{"compound": "VPtSi (vanadium platinum silicide)", "system": "(110) film, around 8 Å in thickness, indices relative to the ordered structure's axes", "method": "WC", "computed band gap [eV]": 0.00}
{"compound": "MnZnPCl", "space_group": "R3m", "method": "DFT-LDA", "remark": "not the ground state; doubtful: the k-mesh, or the interpolation on it, may be too coarse", "net moment [μB per atom]": 1.22}
{"compound": "rutile SnO2", "space_group": "P42/mnm", "method": "DFT (PBEsol)", "energy of formation [eV per atom]": -1.77, "experiment": "formation enthalpy = -577.6 kJ/mol (298 K)"}
{"compound": "tetragonal ordered CuI₀.₅Cl₀.₅", "space_group": "P4̄m2, tetragonal", "method": "DFT (PBEsol)", "computed band gap [eV]": 0.71}
{"compound": "trigonal ordered Mg₀.₅Zn₀.₅O", "space_group": "P3m1, trigonal", "method": "SCAN", "computed band gap [eV]": 2.24, "experiment": "Mg0.5Zn0.5O (alloy, P63mc): band gap = 4.5 eV (film)"}
{"compound": "ordered PbSe₀.₅S₀.₅", "system": "sheet", "method": "revTPSS", "remark": "doubtful: the cell and its end members may not have kept one structure", "energy of mixing from PbSe and PbS as such sheets [meV/atom]": 9.987}
{"compound": "YCl (yttrium chloride)", "system": "S at the Cl position in a sheet, with 12.5% sulfur", "method": "DFT (r2SCAN)", "height between the outermost atoms [Å]": 6.230, "mean distance from the doped site to its 3 nearest neighbours [Å]": 2.614, "change in area per atom [%]": 4.540}
{"compound": "rhombohedral MoS₂", "system": "sheet, 2 monolayers", "method": "PBE+D3(BJ)", "remark": "doubtful", "mean electron mass [electron masses]": 0.78}
{"compound": "orthorhombic Li-Sn compound Li₇Sn₂", "space_group": "Cmmm, orthorhombic", "system": "neutral Sn vacancy (next to 14 Li), 36-atom supercell", "method": "DFT (PBEsol)", "density of states within about 0.4 eV of the Fermi level [states/eV per atom]": 0.222}
{"compound": "monoclinic ordered PtS₀.₅Se₁.₅", "space_group": "C2/m, monoclinic", "method": "PBE+D3(BJ)", "lattice constant a [Å]": 20.22, "lattice constant b [Å]": 3.725, "lattice constant c [Å]": 6.442, "density [g/cm³]": 9.519, "mean distance to the nearest neighbour [Å]": 2.468, "β of the conventional cell [°]": 108.6}
{"compound": "Mn3Ge", "space_group": "Pm-3m", "system": "(111) surface, 10.4 Å film", "method": "DFT (PBE)", "remark": "doubtful: it includes the strain energy of another functional's geometry", "surface energy [J/m²]": 1.76}
{"compound": "monoclinic ordered W₀.₂₅Mo₀.₇₅N", "space_group": "Cm, monoclinic", "method": "DFT (r2SCAN)", "lattice constant a [Å]": 10.03, "lattice constant b [Å]": 5.715, "lattice constant c [Å]": 5.636}
{"compound": "Sb₂Te₃", "system": "neutral Te on the Sb site in a sheet, 35-atom supercell", "method": "hybrid DFT (HSE06)", "remark": "doubtful", "work function [eV]": 4.41}
{"compound": "trigonal RhAsI", "space_group": "P3m1, trigonal", "method": "PBE+D3(BJ)", "energy of formation [eV per atom]": -0.28}
{"compound": "Sn₃S₂TeSe₃", "system": "sheet", "method": "DFT (PBEsol)", "remark": "doubtful", "ionization potential [eV]": 5.93}
{"compound": "trigonal SrAl₂Si₂ (strontium aluminum silicide)", "space_group": "P3̄m1, trigonal", "system": "Ge at the Al position, site fraction 1/12", "method": "DFT (PBEsol)", "density of states within about 0.4 eV of the Fermi level [states/eV per atom]": 0.179}
{"compound": "hexagonal Ga₂AlB₃N₃P₃", "space_group": "P6̄2m, hexagonal", "method": "DFT-LDA", "volume [Å³ per atom]": 14.5}
{"compound": "SnSe₂ (tin selenide)", "system": "neutral Se vacancy in a sheet, 36-atom supercell", "method": "PBE+D3(BJ)", "work function [eV]": 4.95}
{"compound": "tetragonal Ni-Cu-Al compound NiCuAl₂", "space_group": "P4/mmm, tetragonal", "method": "DFT-LDA", "density of states within about 0.2 eV of the Fermi level [states/eV per atom]": 0.216, "mean Fermi velocity [10⁵ m/s]": 9.012}
{"compound": "trigonal CoI₂ (cobalt iodide)", "space_group": "P3̄m1, trigonal", "system": "sheet, 2 monolayers", "method": "DFT-LDA", "work function [eV]": 4.76}
{"compound": "tetragonal SrLaGaO₄ (strontium lanthanum gallium oxide)", "space_group": "I4mm, tetragonal", "system": "neutral Sr on the La site, 35-atom supercell, elemental reference states", "method": "WC", "remark": "doubtful: it includes the strain energy of another functional's geometry", "defect formation energy [eV]": 3.31}
{"compound": "rhombohedral ordered In₀.₅Ga₀.₅ScO₃", "space_group": "R3, rhombohedral", "method": "DFT (PBEsol)", "energy of formation [eV per atom]": -2.65}
{"compound": "stishovite (SiO₂)", "space_group": "P4₂/mnm, tetragonal", "system": "(100) surface, 6.3-Å-thick slab", "method": "DFT (PBEsol)", "ionization potential [eV]": 8.75, "experiment": "SiO2 (amorphous): ionisation energy = 9.4 eV"}
{"compound": "RuIr", "space_group": "R-3m", "system": "(11-20) surface, 5.4 Å film", "method": "rev-vdW-DF2", "computed band gap [eV]": 0.00}